Simulation summary

When α-titanium nitride iodide is calculated with rev-vdW-DF2, the volume is 20.8 Å³/atom. When it is measured, the volume is 20.68 Å³/atom (diffraction).

When YBiSc2(BO3)4 (P1) is calculated with HSEsol, the volume is 11.2 Å³/atom.

We ran r²SCAN on orthorhombic MgHf₃N (Cmcm) and found that its volume is 17.8 Å³/atom.

When monoclinic CuScTi₄O₁₀ (C2/m) is calculated with r²SCAN+U, the volume is 12.4 Å³/atom.

When FeGa4 (P4/mmm) is calculated with r²SCAN, the volume is 17.4 Å³/atom.

When cubic Sr₈MgAl₃Nb₄O₂₄ (Pm3̄m) is calculated with r²SCAN, the volume is 12.0 Å³/atom.

We ran r²SCAN+rVV10 on CsHfZrTi4GaSi9Te2 (Pmm2) and found that its volume is 17.9 Å³/atom.

When tetragonal Sc₉Co₄Ga₃ (P4/mmm) is calculated with r²SCAN, the volume is 17.9 Å³/atom.

When trigonal Sc₂WOs₃ (P3̄m1) is calculated with r²SCAN, the volume is 15.8 Å³/atom.

We ran r²SCAN+rVV10 on CaTb2Al2GeTe8 (P21/m) and found that its volume is 33.8 Å³/atom.

We ran r²SCAN+U+rVV10 on Y3CuO6 (P-1) and found that its volume is 12.8 Å³/atom.

We ran r²SCAN+rVV10 on tetragonal Bi₄Cu₈O₄S₇ (I4/mmm) and found that its volume is 16.0 Å³/atom.

When Ag3Mg4In2AlS10 (C2) is calculated with r²SCAN, the volume is 23.1 Å³/atom.

When rhombohedral MgZn₂WO₆ (R3) is calculated with r²SCAN, the volume is 10.6 Å³/atom.

When monoclinic SrLaScTiO₆ (Pc) is calculated with r²SCAN+U, the volume is 12.6 Å³/atom.

We ran r²SCAN on tetragonal Y₄Te₅ (I4/m) and found that its volume is 32.0 Å³/atom.

When monoclinic CaLuSi₂ (P2₁/m) is calculated with r²SCAN, the volume is 21.5 Å³/atom.

We ran r²SCAN+U on Ba4Cu3ScO9 (Pm-3n) and found that its volume is 14.8 Å³/atom.

When tetragonal Ca₃V₂H₄Si₂O₈ (I4₁/acd) is calculated with r²SCAN, the volume is 11.5 Å³/atom.

We ran r²SCAN on triclinic Lu₂₀Pa₃HfZrAl₁₅C₃₂ (P1) and found that its volume is 13.7 Å³/atom.

We ran r²SCAN on Hf5Ta3N12 (I213) and found that its volume is 12.3 Å³/atom.

When monoclinic Al₇O₉N (C2/m) is calculated with r²SCAN, the volume is 9.8 Å³/atom.

We ran r²SCAN on Fe14Pd44BeB (Pm) and found that its volume is 14.3 Å³/atom.

When orthorhombic LiZr₃NiPt₂AlSn₂ (Imm2) is calculated with GGA-PBEsol, the volume is 18.3 Å³/atom.

We ran r²SCAN on monoclinic BaSc₈SnSb₄Te₅ (P2/m) and found that its volume is 29.3 Å³/atom.

We ran r²SCAN on monoclinic PbGd₈O₁₃ (P2₁/m) and found that its volume is 14.7 Å³/atom.

When tetragonal Rb₂K₄Mg₃Si₃Te₆Se₆ (P4̄2₁m) is calculated with r²SCAN+rVV10, the volume is 29.8 Å³/atom.

We ran r²SCAN on Sr2Hf6N9 (P-31m) and found that its volume is 13.9 Å³/atom.

When trigonal Nb₄Pb₂C₃ (P3̄m1) is calculated with r²SCAN, the volume is 16.5 Å³/atom.

When LiAlCr3VO8 (R3m) is calculated with r²SCAN+U, the volume is 9.9 Å³/atom.

We ran r²SCANh on AgBi11In20O48 (C2) and found that its volume is 14.7 Å³/atom.

When tetragonal SrTaN₂ (P4/nmm) is calculated with r²SCAN, the volume is 15.8 Å³/atom.